Computed values

With HSE, we obtain for Nb2MoIr in Fm-3m, #225 a calculated bandgap of 0.00 eV. With PBEsol+DMFT, we obtain for Mg2TiSnO6 in R3, #146 a largest paramagnetic-state d-shell local moment at long times of 0.049 Bohr magnetons and a largest instantaneous d-electron local moment of 1.155 Bohr magnetons. Calculations on ordered In0.6Ga0.4As0.8Sb0.2 in R3m, #160 (P = 3 GPa) with optPBE-vdW (remark: without LO-TO splitting) yield a highest optical phonon frequency at Γ of 254 cm-1. With GGA-PBEsol, we obtain for Mo6CuAl in Pm-3 a longitudinal wave velocity of the polycrystalline aggregate of 6.560 km/s, an aggregate shear-wave velocity VS of 3.544 km/s and a Debye temperature ΘD from the average sound velocity of 481.4 K. With r²SCAN+D3(BJ), we obtain for TaWMo2S8 in P3m1, #156 an atomic volume of 18.3 Å3/atom. Calculations on ordered Zn0.6Mg0.4S0.2Te0.8 in R3m, #160 (in the Cd3Mg2STe4 lattice) with HSE (remark: without LO-TO splitting) yield a highest optical phonon frequency at Γ of 322 cm-1. Calculations on LaCu2Hg2 in Fmmm with r²SCAN yield an atomic volume of 21.0 Å3/atom. With GGA-PBEsol, we obtain for Ag2LaInSi in I4mm, #107 an in-plane ρ0 × λ (⊥ c) of 19.05 10⁻¹⁶ Ω m², a bulk resistivity × MFP, c direction of 12.01 10⁻¹⁶ Ω m², an isotropic Poisson ratio (VRH) of 0.309, a longitudinal wave velocity of the polycrystalline aggregate of 4.231 km/s, an aggregate shear-wave velocity VS of 2.222 km/s and a Debye temperature ΘD from the average sound velocity of 266.6 K. With HSE, we obtain for Mo2SnC in P-6m2, #187 an elastic tensor component C13 of 133.2 GPa, an elastic tensor component C33 of 396.5 GPa, an elastic tensor component C44 of 120.3 GPa, an isotropic Poisson ratio (VRH) of 0.282, a longitudinal wave velocity of the polycrystalline aggregate of 6.172 km/s and an aggregate shear-wave velocity VS of 3.400 km/s. With r²SCAN+D3(BJ)-ATM, we obtain for calcium metavanadate (CaV2O6) in C2/m, #12 (biaxially strained by -4.5% in the (001) plane) an average ε∞ of 3.883 and an orientationally averaged refractive index in the long-wavelength limit of 1.971. With HSE, we obtain for YLaIrZn in F-43m, #216 a K0 of 87 GPa. Calculations on PdRh3 in P-6m2, #187 with HSE (remark: doubtful: it includes the strain energy of another functional's geometry) yield a ΔEf of 0.13 eV/atom. Calculations on MoCu2Al in P2/m with EAM (force field) yield an atomic volume of 14.8 Å3/atom. Calculations on B1 lead selenide with PET-OMAD-S (machine-learned potential) yield a Voigt–Reuss–Hill shear modulus of 21.63 GPa, a modulus of elasticity (Hill average) of 56.38 GPa, an elastic tensor component C11 of 123.7 GPa, an elastic tensor component C12 of 9.79 GPa, an elastic tensor component C44 of 9.78 GPa and an isotropic Poisson ratio (VRH) of 0.303. Measurements on it find a shear modulus of 26.2 GPa (isotropic average of measured elastic constants), a Young's modulus of 65.2 GPa (rock salt, ultrasonic sound velocity), a C11 of 124 GPa (cubic), a C12 of 19.3 GPa (rock salt, 298 K), a C44 of 15.9 GPa (300 K) and a Poisson's ratio of 0.29 (300 K, ultrasonic pulse-echo). With GGA-PBEsol, we obtain for MgY2ScO in P4/mmm (remark: without LO-TO splitting) a highest optical phonon frequency at Γ of 412 cm-1. Calculations on indium nitride (InN) with r²SCAN yield an atomic volume of 15.6 Å3/atom. Measurements on it find a volume of 15.39 Å³/atom (diffraction).